Calculated properties

At the r2SCAN level, SrGaS3 (C2) shows a volume per atom of 23.9 A^3/atom.
At the r2SCAN level, BaGe2O4 (Cmmm) shows a volume per atom of 16.0 A^3/atom.
According to r2SCAN, Ga2GeO5 (Pnnm) has a volume per atom of 12.2 A^3/atom.
At the r2SCAN+rVV10 level, In2SbTe5 (Cm) shows a volume per atom of 33.8 A^3/atom.
According to r2SCAN, AcAuSn (F-43m) has a volume per atom of 30.7 A^3/atom.
According to r2SCAN+U+rVV10, Zn2MnSnO6 (P2221) has a volume per atom of 11.2 A^3/atom.
According to r2SCAN, LaTiVO6 (P-1) (without spin polarization) has a volume per atom of 12.8 A^3/atom.
According to r2SCAN, Ba2MnAlN3 (P1) has a volume per atom of 21.5 A^3/atom.
According to r2SCAN+U+rVV10, Cu2FeAlRh2O7 (R3m) has a volume per atom of 11.0 A^3/atom.
In the lab, SrMg4 (P63/mmc) shows a volume of 30.15 Å³/atom (diffraction). According to r2SCAN, SrMg4 (P4/nmm) (without spin polarization) has a volume per atom of 29.1 A^3/atom.
According to r2SCAN+U, La3ScO6 (Cmc21) (without spin polarization) has a volume per atom of 16.3 A^3/atom.
According to r2SCAN+rVV10, Ag2PtMoTe6 (P-3) has a volume per atom of 25.8 A^3/atom.